Within HSE06, Bi_{Sn} in MgSnPAs in No. 24 (1 in 8) (remark: doubtful: it includes the strain energy of another functional's geometry) is found to have a ΔE_sub of 1.47 eV.

SrSnF6 in R-3m was studied in HSE06+BSE, where its exciton binding energy (lowest direct state) equals 1.926 eV, its strong-absorption edge at α = 10 × 10⁴ cm⁻¹ equals 5.762 eV, its reflectance (589 nm) equals 4.825 % and its index of refraction at 589 nm equals 1.563.

AgNCO in No. 63 was studied in r2SCAN+rVV10, where its b equals 10.99 Å and its lattice constant c equals 5.844 Å. In the lab, AgNCO (Cmcm) shows a = 3.88, b = 10.752, c = 5.804 Å (crystal structure redetermination, on the paper's own axes).

Within HSE06, the (11-20) surface of Nb3VN4 in P3m1 (6.2 Å film) is found to have a theoretical energy gap of 0.47 eV.

Within AM05, the (110) facet of TaO in No. 221 (9.9 Å film) is found to have a DOS within ~0.2 eV of E_F of 0.556 states/eV per atom.

Within r2SCAN-L, V_{N} (q = 0) (site 2 of 4) in NbW2AlN4 in No. 6 (32-atom cell) is found to have a DOS within ~0.4 eV of E_F of 0.340 states/eV per atom.

Within HISS, a neutral Cu-on-In antisite in Pd9CuIn2 in P4/mmm (24-atom cell) is found to have a DOS within ~0.4 eV of E_F of 0.552 states/eV per atom.

B_{i} (q = 0) in Zr2PtGa3 in No. 194 (36-atom cell) was studied in PBEsol, where its DOS within ~0.4 eV of E_F equals 0.636 states/eV per atom.

Au3Sn2Ge2 in C2/m was studied in rev-vdW-DF2 (remark: doubtful: it includes the strain energy of another functional's geometry), where its formation energy from the elements equals 0.03 eV per atom.

La2ZnO4 in No. 2 was studied in HSE06, where its unit-cell edge length a equals 13.95 Å, its b equals 3.805 Å and its lattice constant c equals 10.07 Å.

V_{Bi} (q = 0) in RbMgBi in No. 129 (24-atom cell, from the pure elements) was studied in r2SCAN, where its formation energy equals 3.38 eV.

Within r2SCAN, the (10-11) facet of Y4SeS2 in No. 166 (13.3 Å film) is found to have a WF of 3.43 eV.

Hf_{Ni} in L12 Ni3Fe in No. 221 (1 in 24) was studied in PBEsol (remark: doubtful), where its total magnetization of the cell equals 35.59 μ_B.

Within HSE06, the (100) facet of Mg2Pd5Al in No. 55 (8.1 Å film) is found to have a DOS within ~0.2 eV of E_F of 0.281 states/eV per atom.

Os substituting for Ru in MgRu2Ge2 in I4/mmm (1 in 10) was studied in WC (remark: doubtful: it includes the strain energy of another functional's geometry), where its ΔE_sub equals 0.79 eV.

The (110) facet of Ti8AlSb2 in No. 12 (11.8 Å film) was studied in HISS (remark: doubtful: it includes the strain energy of another functional's geometry), where its specific surface energy equals 1.97 J/m2.

Se_{O} in ScCuOS in No. 166 (1 in 8) was studied in LDA (remark: doubtful: it includes the strain energy of another functional's geometry), where its ΔE_sub equals 5.81 eV.

Bi substituting for Ag in delafossite AgInO2 in R-3m (1 in 7) was studied in MS0, where its total magnetization of the cell equals 1.926 μ_B.

The (001) facet of Mg4In4Sn in No. 139 (8.8 Å film) was studied in r2SCAN, where its mean nearest-neighbour (NN) spacing equals 2.972 Å, its geometric slab thickness excluding atomic radii equals 6.875 Å and its shortest interatomic contact equals 2.888 Å.

GaAl2As3 in No. 186 was studied in LDA, where its theoretical min. direct gap equals 0.895 eV.

Co_{Ni} (3-fold site) in IrNi2AgO6 in No. 146 (25% Co) was studied in r2SCAN (remark: doubtful), where its DOS within ~0.4 eV of E_F equals 0.606 states/eV per atom, its spin polarisation in the vicinity of the Fermi level equals 0.72 %, its total magnetization of the cell equals 5.683 μ_B and its largest local magnetic moment (spin contribution) equals 2.385 μ_B.

The (110) surface of ZrTaIr2 in P4/mmm (8.4 Å film) was studied in r2SCAN, where its DOS within ~0.2 eV of E_F equals 0.828 states/eV per atom.

Within HSEsol, V_{O} (q = 0) (site 1 of 2) in Ca3TaO6 in No. 148 (40-atom cell) is found to have a DOS within ~0.4 eV of E_F of 0.558 states/eV per atom.

MoCo2Pt in No. 119 was studied in PBEsol, where its formation energy from the elements equals -0.12 eV per atom.